Simulation summary

r2SCAN+D3(BJ) gives beta-P₄S₅ (applied [100]–[010] shear of +1.8%) a mean NN distance of 2.107 Å, a smallest first-neighbour distance of sulfur of 2.100 Å and a maximum first-shell bond length around sulfur of 2.129 Å. As measured, unstrained BaTiO3 (tetragonal perovskite, P4mm) has a highest zone-centre phonon of 520 cm⁻¹ (powder, 300 K, Raman spectroscopy). MACE-MPA-0 (machine-learned potential) predicts that tetragonal BaTiO₃ (space group P4mm) (+1% [001] uniaxial strain, lateral dimensions fixed) (remark: without LO-TO splitting) has a top zone-centre optical mode of 570 cm^-1. revPBE predicts that beta-MoB (at p = 5 GPa) has a DOS near EF (about ±0.2 eV) of 0.440 states/eV per atom and a mean Fermi speed of 5.839 10⁵ m/s. HSE06 predicts that Li2TaAsO6 (space group P4/m) has a calculated bandgap of 2.02 eV. PBE gives trigonal ordered Ga₀.₅Al₀.₅N (space group P3m1) (at p = 0.5 GPa) (remark: without LO-TO splitting) a top zone-centre optical mode of 687 cm^-1. PBEsol predicts that Ta3MoO6 (space group R3) has a V/N of 11.1 Å³ per atom. PBEsol predicts that BaZnF4 (space group Cmc21) (+0.5% uniaxial strain along [100]) (remark: without LO-TO splitting) has a top zone-centre optical mode of 468 cm^-1. PET-OMAD-S (machine-learned potential) predicts that In3GaP4 (space group R3m) has a V/N of 24.1 Å³ per atom. PBE gives trigonal LaSc₃O₆ (space group P3m1) a harmonic mean of the directional hole effective masses of 1.427 m0. optB86b-vdW gives Si2CGe (space group P3m1) a DOS near EF (about ±0.4 eV) of 0.221 states/eV per atom. Experimentally, GaP (F-43m) has a smallest direct gap of 2.76 eV (300 K). GW (G₀W₀@PBE) gives cubic GaP a calculated minimum vertical band gap of 2.435 eV. PET-OMat-S (machine-learned potential) gives monoclinic TiNb₂N₃ (space group C2/m) ((001) in-plane biaxial strain of -2.4%) a V/N of 10.4 Å³ per atom. PBE+D3(BJ) gives rock-salt KF (remark: doubtful) a harmonic mean of the directional hole effective masses of 2.805 m0. PET-OMAD-S+D3(BJ) (machine-learned potential) gives HgMg2SeTe2 (space group P3m1) (remark: without LO-TO splitting) a top zone-centre optical mode of 297 cm^-1. PBEsol predicts that monoclinic Hf₂TiVO₈ (space group Cm) (remark: doubtful) has a conduction-band effective mass of 2.41 m0. PBE predicts that cubic NbN (space group Fm3̄m) has a DOS near EF (about ±0.2 eV) of 0.476 states/eV per atom. HSE06@PBE predicts that GeSi3O8 (space group P3m1) has a calculated bandgap of 6.53 eV. HSE06 gives a sheet of Y₂Se₂Te a calculated bandgap of 1.59 eV. PBE gives orthorhombic ordered Ge₀.₅Si₀.₅O₂ (space group Cmmm) (applied [001]–[100] shear of +2.25%) (remark: without LO-TO splitting) a top zone-centre optical mode of 852 cm^-1. PBE gives cubic LiBaScTeO₆ (space group F4̄3m) a V/N of 12.4 Å³ per atom. vdW-DF-cx predicts that trigonal Hf₂ZrVS₈ (space group P3̄m1) has a magnetic moment of 0.09 Bohr magnetons per atom. Experiment gives Co (Fm-3m) a Debye temperature of 410 K (cubic). Experiment gives Co (P63/mmc) a transverse speed of sound of 3.1 km/s (293 K). Experiment gives Co (fcc + hcp) a longitudinal speed of sound of 5.749 km/s (polycrystal, cast, mixed 33% fcc and 67% hcp). MACE-MPA-0 (machine-learned potential) gives beta-Co a polycrystalline P-wave velocity of 6.215 km/s, a polycrystalline transverse sound velocity of 3.428 km/s and a ΘD (elastic) of 513.0 K. LAK gives a sheet of SnGeSSe (biaxially strained in plane by +1%) a calculated minimum vertical band gap of 1.692 eV. PBEsol predicts that rock-salt CsF (space group Fm3̄m) (at p = 3 GPa) has a harmonic mean of the directional hole effective masses of 1.544 m0. Experiment gives PbZrO3 (Pm-3m) a density of 7.9826 g/cm³ (cubic perovskite, 520 K, X-ray density from lattice constant) and a = 4.16 Å (cubic perovskite, paraelectric, 523 K). PBEsol predicts that cubic perovskite PbZrO₃ (optimized from Pm-3m input geometry) has a density of 8.104 g/cc, a mean NN distance of 2.242 Å, an a-axis lattice constant of 4.140 Å and a minimum Pb–neighbor distance d_min of 2.928 Å. PET-OMAD-S (machine-learned potential) gives monoclinic YSc₆InN₈ (space group C2/m) ((001) in-plane biaxial strain of -1.5%) a V/N of 11.5 Å³ per atom. PBEsol gives a sheet of ordered SnS₀.₅Se₀.₅ a calculated minimum vertical band gap of 1.024 eV. PBE gives rhombohedral TaWMoN₃ (space group R3) (under biaxial strain of +1.5% in the (0001) plane, other dimensions fixed) a DOS near EF (about ±0.2 eV) of 0.526 states/eV per atom, a strain energy of 11.32 meV per atom and an average of the two in-plane principal stresses (tension taken as positive) of 11.04 GPa. Measurements on TiFe2 (P63/mmc) find a volume of 12.89 Å³/atom (diffraction). PBEsol predicts that C14 Laves phase TiFe₂ (space group P6₃/mmc) has a V/N of 12.0 Å³ per atom. PBEsol gives cubic CuZnAs (space group F4̄3m) ((001) in-plane biaxial strain of -1%) a V/N of 16.3 Å³ per atom. r2SCAN predicts that CoNi3Mn4O12 (space group C2/m) has a maximum local spin moment of 2.890 Bohr magnetons. PBEsol predicts that monoclinic Sn₃Si₄C₅Ge₂ (space group Cm) ((001) in-plane biaxial strain of -1.6%) has a DOS near EF (about ±0.4 eV) of 0.171 states/eV per atom, a strain energy of 5.849 meV per atom and an average of the two in-plane principal stresses (tension taken as positive) of -3.859 GPa.